Computed values

According to DFT-HSE06, FeSi4P4 (space group #1) has a calculated direct band gap of 2.08 eV. In the lab, it shows a smallest direct gap of 1.29 eV (powder, diffuse reflectance).
According to DFT-HSE06, Pt3MgO6 (space group #65) has a calculated direct band gap of 1.37 eV and a calculated energy gap including spin-orbit interaction of 1.23 eV.
At the DFT-HSE06 level, Sc3AlO6 (space group R-3) shows a calculated direct band gap of 6.36 eV.
According to r2SCAN0, lanthanum hafnium oxide pyrochlore has a calculated direct band gap of 7.13 eV, a calculated energy gap including spin-orbit interaction of 7.05 eV, a ρ of 8.01 g/cc and a signed distance to the hull of all other phases (positive above) of -77 meV atom⁻¹. Experimentally, it has a density of 7.84 g/cm³ (pyrochlore). Experimentally, La2Hf2O7 (pyrochlore, Fd-3m) has an optical gap of 5.55 eV (film, indirect, annealed at 950 C, transmittance Tauc plot).
According to DFT-HSE06, Eu3Si6O9N4 (space group P3) has a calculated direct band gap of 2.44 eV.
According to HSE06+D3, trigonal GST147 (space group #164) has a calculated direct band gap of 0.12 eV, a ρ of 6.84 g/cc and a signed distance to the hull of all other phases (positive above) of 0 meV atom⁻¹. Experiment gives GeSb4Te7 (P-3m1) a density of 6.503 g/cm³ (trigonal, calculated from lattice parameters).
According to r2SCANh, SrZr5O11 (space group P21/c) has a calculated direct band gap of 5.79 eV, a calculated energy gap including spin-orbit interaction of 5.79 eV, a ρ of 4.83 g/cc and a signed distance to the hull of all other phases (positive above) of 107 meV atom⁻¹.
According to DFT-HSE06, Ba2AsBr (space group #166) has a calculated direct band gap of 1.85 eV.
According to DFT-HSE06, HgAgLiI4 (space group #82) has a calculated direct band gap of 2.64 eV and a calculated energy gap including spin-orbit interaction of 2.33 eV.
According to HSE06+D3, ilmenite silver metaantimonate has a calculated direct band gap of 1.97 eV, a calculated energy gap including spin-orbit interaction of 1.89 eV, a ρ of 6.84 g/cc and a signed distance to the hull of all other phases (positive above) of 19 meV atom⁻¹. When AgSbO3 (R-3) is measured, the band gap is 2.5 eV (ilmenite, ceramic, 300 K, spectroscopic ellipsometry). When AgSbO3 (Fd-3m) is measured, the optical gap is 2.3 eV (at room temperature, by spectroscopic ellipsometry, on a polished pressed pellet).
According to DFT-HSE06, m-lithium metazirconate has a calculated direct band gap of 5.52 eV. In the lab, it shows a smallest direct gap of 5.5 eV (powder, UV-vis diffuse reflectance).
According to DFT-HSE06, TiZr3O8 (space group #121) has a calculated direct band gap of 5.26 eV, a ρ of 5.67 g/cc and a signed distance to the hull of all other phases (positive above) of 34 meV atom⁻¹.
At the DFT-HSE06 level, CdIn2GeN4 (space group I-42m) shows a calculated direct band gap of 1.15 eV.
According to r2SCANh, cubic spinel zinc indate has a calculated direct band gap of 2.82 eV, a ρ of 6.77 g/cc and a signed distance to the hull of all other phases (positive above) of 32 meV atom⁻¹.
According to DFT-HSE06, ZnHgTe2 (space group #122) has a calculated direct band gap of 1.05 eV.
At the r2SCANh level, BeHg4Se5 (space group #82) shows a calculated direct band gap of 0.60 eV, a ρ of 7.65 g/cc and a signed distance to the hull of all other phases (positive above) of 20 meV atom⁻¹.
According to DFT-HSE06, TlLiSe (space group #129) has a calculated direct band gap of 1.28 eV and a calculated energy gap including spin-orbit interaction of 1.06 eV.
At the DFT-HSE06 level, PdFe2MgO6 (space group #146) shows a calculated direct band gap of 2.83 eV, a ρ of 5.52 g/cc and a signed distance to the hull of all other phases (positive above) of 72 meV atom⁻¹.
At the DFT-HSE06 level, Zr3Y4O12 (space group #1) shows a calculated direct band gap of 5.93 eV, a ρ of 5.45 g/cc and a signed distance to the hull of all other phases (positive above) of 29 meV atom⁻¹.
At the DFT-HSE06 level, aluminium monosulfide (AlS) (space group #160) shows a calculated direct band gap of 3.34 eV.
At the HSE06+D3 level, delta-V2LiO5 shows a calculated direct band gap of 2.28 eV, a ρ of 3.24 g/cc and a signed distance to the hull of all other phases (positive above) of 58 meV atom⁻¹.
At the DFT-HSE06 level, SrBa4O5 (space group #87) shows a calculated direct band gap of 3.49 eV.
According to r2SCANh, MgZrO3 (space group R-3) has a calculated direct band gap of 6.05 eV, a calculated energy gap including spin-orbit interaction of 6.03 eV, a ρ of 4.71 g/cc and a signed distance to the hull of all other phases (positive above) of 75 meV atom⁻¹.
According to DFT-HSE06, paralaurionite (lead hydroxide chloride) has a calculated direct band gap of 3.82 eV.